Formula	Symmetry	Case	Method	Remark	Result	measured
In2GaSb3	Imm2	-	DFT-r2SCAN	-	arithmetic mean of the Voigt and Reuss shear moduli 25.13 GPa; Young's modulus (Voigt–Reuss–Hill average) 63.71 GPa; Poisson's ratio (Voigt–Reuss–Hill average) 0.267; estimated Vickers hardness (empirical correlation) 3.795 GPa; longitudinal wave velocity of the polycrystalline aggregate 3.767 km s⁻¹; polycrystalline transverse sound velocity 2.123 km s⁻¹	-
Hg2Sr	No. 191	-	SCAN	-	electronic DOS in a window of about ±0.2 eV centered on the Fermi energy 0.543 states/eV per atom	-
wurtzite indium mononitride	No. 186	-	PBE+D3(BJ)	without LO-TO splitting	highest Γ-point phonon frequency 555 cm⁻¹	InN (F-43m): highest zone-centre phonon 457 cm⁻¹ (film, Raman scattering)
MnFeP2O8	Pmc21	-	PBE+U	-	volume per atom 12.0 Å³/atom	-
zinc indium telluride	-	isolated sheet	DFT-r2SCAN	doubtful	work function Φ 5.98 eV	-
potassium metatantalate	No. 221	-	revPBE	-	calculated smallest valence-to-conduction band gap at the same k-point 2.860 eV	smallest direct gap 4.35 eV (single crystal, spectroscopic ellipsometry)
Fe4Co3Pt	Cmmm	+1% uniaxial strain along [010]	MACE-MPA-0 (machine-learned potential)	-	volume per atom 12.3 Å³/atom	-
ordered Ga0.5Al1.5O3	No. 155	R32 ordered phase, 38% dissimilar pairs	DFT-PBE	-	formation energy from the elements -2.67 eV atom⁻¹	-
PbSi2	P3m1	-	PET-OMat-S (machine-learned potential)	-	formation energy from the elements 0.27 eV atom⁻¹	-
MoTa	No. 65	-	MACE-MPA-0 (machine-learned potential)	without LO-TO splitting	highest Γ-point phonon frequency 208 cm⁻¹	-
Pb2CaI6	P3m1	-	r²SCAN+D3(BJ)	-	reciprocal of the direction-averaged inverse hole effective mass 0.937 mₑ	-
AlGaIn4S3Se3	No. 8	-	DFT-r2SCAN	-	reciprocal of the direction-averaged inverse hole effective mass 0.429 mₑ	-
Ba2BiNbO6	No. 87	-	DFT-PBE	doubtful: it includes the strain energy of another functional's geometry	formation energy from the elements -2.44 eV atom⁻¹	-
AlCdInTe4	No. 82	1 GPa	HSE06@PBE	-	calculated band gap 1.75 eV	-
lanthanum lutetium oxide	No. 156	uniaxially strained by +1% along [0001]	DFT-PBEsol	-	E_strain 0.406 meV per atom; tension-positive uniaxial stress 1.121 GPa	-
ordered In0.5Al0.5N	No. 156	5 GPa	DFT-PBEsol	-	lattice parameter a 3.272 angstrom; c-axis lattice parameter 5.406 angstrom; mass per unit volume 5.625 g/cm^3; mean NN distance 1.936 angstrom; shortest bond length from In to its first coordination sphere 2.078 angstrom; maximum first-shell bond length around indium 2.154 angstrom	-
Se4SnV	-	isolated sheet, in-plane ε_xx = ε_yy = -1.6%	DFT-PBEsol	doubtful	net magnetic moment μ 0.00 μ_B/atom	-
Zr2CN	P4/mmm	-1.2% biaxial strain in the (001) plane	DFT-PBE	-	electronic DOS in a window of about ±0.2 eV centered on the Fermi energy 0.253 states/eV per atom; average Fermi velocity 7.973 10⁵ m/s; E_strain 6.702 meV per atom; mean biaxial stress (tension positive) -7.176 GPa	-
Ir2O8RuTi	No. 35	-	DFT-PBEsol	-	electronic DOS in a window of about ±0.4 eV centered on the Fermi energy 0.487 states/eV per atom	-
GaSe	-	sheet, +1% biaxial strain in its plane	DFT (LDA)	-	calculated band gap 1.92 eV	-
ordered In0.75Al0.25As	No. 160	(0001) biaxial strain, ε_∥ = -2.4%, ε_⊥ = 0	PBE+D3(BJ)	doubtful: the gap is so narrow that the bands may be crossed or inverted	calculated smallest valence-to-conduction band gap at the same k-point 0.129 eV	-
rutile HfO2	P42/mnm	started as rutile	HSE06@PBE	-	calculated band gap 5.82 eV	HfO2 (phase not stated): band gap 5.65 eV (indirect)
C2MgSc2	No. 187	-	PET-OMat-S (machine-learned potential)	-	formation energy from the elements 0.10 eV atom⁻¹	-
AsIn3P2	No. 119	-	GFN1-xTB (tight binding)	-	K_0 62 GPa	-
ordered ZnGeAs0.5P1.5	No. 5	3 GPa	DFT-r2SCAN	-	reciprocal of the direction-averaged inverse hole effective mass 0.217 mₑ	-
ordered InP0.75As0.25	No. 8	+0.5% (001) biaxial strain	MACE-MPA-0 (machine-learned potential)	-	volume per atom 27.5 Å³/atom	-
antimonic oxide	No. 14	-1.6% (100) biaxial strain	DFT-r2SCAN	-	maximum first-shell bond length around oxygen 2.149 angstrom; strain perpendicular to the (100) plane 1.370 %	-
palladium monogermanide	No. 51	-	DFT-PBEsol	doubtful	average Fermi velocity 6.709 10⁵ m/s	-
AlLuO3	No. 156	-	DFT-PBE	-	static k value 10.7	AlLuO3 (orthorhombic, Pnma): static permittivity 12 (film, accumulation capacitance)
AuCr2GaO4	C2/m	-	DFT-PBE	not the ground state	electronic DOS in a window of about ±0.2 eV centered on the Fermi energy 0.185 states/eV per atom; spin polarization near E_F 27.37 %; maximum local spin moment 2.331 Bohr magnetons	-
indium(II) telluride	-	isolated sheet	DFT-PBEsol	-	conduction band minimum below the vacuum level 3.87 eV	-
Au5TiV2	No. 72	-	DFT-PBE	-	volume per atom 16.9 Å³/atom	-